How well do first-principles methods describe BaGd2NiO5 (Immm)?

### Highest zone-center phonon (calculated without LO-TO splitting)
| source | value | notes |
|---|---|---|
| r2SCAN+U | 738 cm⁻¹ | calculated |
| experiment | 739 cm⁻¹ | single crystal, 300 K, infrared reflectivity |

### Volume
| source | value | notes |
|---|---|---|
| rigid-ion Morse (force field) | 14.42 Å³/atom | calculated |
| GGA-PBEsol | 13.6 Å³/atom | calculated |
| PET-OMat-S (machine-learned potential) | 14.44 Å³/atom | calculated |
| r2SCAN+U+rVV10 | 13.95 Å³/atom | calculated |
| r²SCAN | 14.05 Å³/atom | calculated |
| HSE06 | 14.04 Å³/atom | calculated |
| r2SCAN+U | 14.1 Å³/atom | calculated |
| experiment | 14.07 Å³/atom | diffraction |